Calculated properties

Within GFN1-xTB (tight binding), hcp Cu (#194) is found to have an atomic volume of 14 Å³ per atom. When Cu (Fm-3m) is measured, the volume is 11.50 Å³/atom (diffraction).